MgNi2Sn (Fm-3m), compare: unasked by PBEsol → PBEsol equilibrium volume 14.13 Å^3/atom, energy of formation ΔE_f (GGA-PBEsol) -0.292 eV/atom; vs observed: volume = 14.17 Å³/atom (diffraction)
RhCaK2Si (P4/nmm, no. 129), compare: mixture by PBEsol → PBEsol equilibrium volume 37.22 Å^3/atom, energy of formation ΔE_f (GGA-PBEsol) -0.468 eV/atom
Ni2ThSi2 (I4/mmm, no. 139), compare: structure by PBEsol → PBEsol equilibrium volume 15.48 Å^3/atom, energy of formation ΔE_f (GGA-PBEsol) -0.907 eV/atom; vs observed: volume = 15.87 Å³/atom (diffraction)
Be12Pd (I4/mmm, no. 139), compare: mixture by PBEsol → PBEsol equilibrium volume 8.37 Å^3/atom, energy of formation ΔE_f (GGA-PBEsol) -0.065 eV/atom
TaK2SbO6 (Fm-3m, no. 225), compare: mixture by PBEsol → PBEsol equilibrium volume 12.57 Å^3/atom, energy of formation ΔE_f (GGA-PBEsol) -2.182 eV/atom
half-Heusler BiNiY, compare: mixture by PBEsol → PBEsol equilibrium volume 21.75 Å^3/atom, energy of formation ΔE_f (GGA-PBEsol) -0.735 eV/atom
Al2Zn (Pnma, no. 62), compare: mixture by PBEsol → PBEsol equilibrium volume 15.63 Å^3/atom, energy of formation ΔE_f (GGA-PBEsol) 0.030 eV/atom
In3Lu3SiF22 (Fm-3m, no. 225), compare: mixture by PBEsol → PBEsol equilibrium volume 16.21 Å^3/atom, energy of formation ΔE_f (GGA-PBEsol) -3.239 eV/atom